DFT results

Experimentally, NaSc(SeO3)2 (Pnma) has a = 12.807, b = 5.465, c = 8.141 Å (298 K, diffraction, on the paper's own axes). According to HSE06, NaSc(SeO₃)₂ [Pnma] has a lattice constant a of 12.917 Å, a lattice constant b of 5.489 Å and a lattice constant c of 8.218 Å.
At the r2SCAN+D4 level, La₅Si₃ (lanthanum silicide) [I4/mcm] shows a formation energy of -0.69 eV/atom.